formula; space group; case; method; remark; computed Eg [eV]; expt.
Mg-Cd-Ag-Cu compound Mg2Cd3AgCu2; C222, #21; -; hybrid DFT (HSE06); -; 0.0; -
LaCoO3; Pnma; (001) surface, 5.4 Å film; HISS; -; 3.6; bulk LaCoO3 (rhombohedral distorted perovskite, R-3c): band gap = 0.6 eV
GeS2; Fdd2, #43; (010)-oriented surface, 9.4 Å film; DFT (r2SCAN); -; 1.9; bulk GeS2 (amorphous, glass): optical gap = 3.2 eV (approximate)
lithium lanthanum arsenide Li3LaAs2; -; (10-10) surface slab, about 11 Å thick, with Na for the outermost Li; hybrid DFT (HSE06); -; 0.6; -
Li6AsPS2Se6; Cm; -; hybrid DFT (HSE06); -; 2.6; -
Pd-Zn-In compound Pd6ZnIn5; C2/m, #12; (010)-oriented surface, 13.7 Å film; hybrid DFT (HSE06); -; 0.0; -
Co2Ni7; P-31m; (11-20) surface, 4.2 Å film; PBEsol+DMFT; -; 0.0; -
Sc-Fe-Co-Ag compound Sc6FeCoAg4; Amm2, #38; -; hybrid DFT (HSE06); -; 0.0; -
Ni2Ba2Si3Ge; Pm, #6; -; hybrid DFT (HSE06); -; 0.0; -
Nb2VW; Fm-3m; (110) surface, 6.7 Å film; DFT (r2SCAN); -; 0.0; -
W-Pt-Ni compound WPt2Ni; -; (100) surface slab, about 10 Å thick ({110} on the underlying tetragonal axes); hybrid DFT (HSE06); -; 0.0; -
Cu2Ge3O8; C2/m, #12; -; DFT (LDA); not the ground state; 0.3; -
strontium magnesium oxide SrMg2O3; Immm, #71; (100)-oriented surface, 6.7 Å film; hybrid DFT (HSE06); -; 3.5; -
Fe-Pt-Pd-Ni compound FePtPdNi; I-4m2, #119; -; PBEsol+DMFT; -; 0.0; -
magnesium cadmium mercury telluride Mg2CdHgTe4; P3m1, #156; (11-20)-oriented surface, 9.2 Å film; HISS; -; 2.6; -
BaGa3; -; (10-11) film, about 7 Å thick, with Al for the outermost Ga; DFT (PBEsol); -; 0.0; -